Q: What does PET-OMat-S (machine-learned potential) give for YGaN₂ in P-4m2?
A: The VRH shear modulus G is 34.48 GPa, the polycrystalline Young's modulus (Hill) is 94.36 GPa, the C11 is 211.6 GPa, the C12 is 52.48 GPa, the C13 is 98.03 GPa and the C33 is 156.1 GPa.

Task: estimate the DFT (PBEsol) result for ordered Sc₀.₅Al₀.₅N in R3m.
Answer: VRH shear modulus G 56.15 GPa, polycrystalline Young's modulus (Hill) 151.4 GPa, C11 276.2 GPa, C12 109.7 GPa and C13 98.33 GPa

Q: What does PET-OMAD-S (machine-learned potential) give for body-centered cubic sodium (started as bcc)?
A: The VRH shear modulus G is 2.15 GPa, the polycrystalline Young's modulus (Hill) is 5.93 GPa, the C11 is 8.31 GPa, the C12 is 7.85 GPa, the C44 is 6.13 GPa and the ν (Hill average) is 0.377.
Experimentally, it has a shear modulus of 2.53 GPa, a Young's modulus of 3.9 GPa (polycrystal, 295 K, nanoindentation), a C11 of 7.3 GPa (cubic, single crystal, 298 K, adiabatic), a C12 of 6.2 GPa (bcc, 298 K), a C44 of 4.2 GPa (bcc) and a Poisson's ratio of 0.32 (polycrystal).

Task: estimate the PET-OMAD-S (machine-learned potential) result for W₇Ta in Im-3m.
Answer: VRH shear modulus G 111.8 GPa, polycrystalline Young's modulus (Hill) 296.0 GPa, C11 420.6 GPa, C12 209.3 GPa, C44 116.2 GPa and ω_max(Γ) of the simulation cell 214.4 cm-1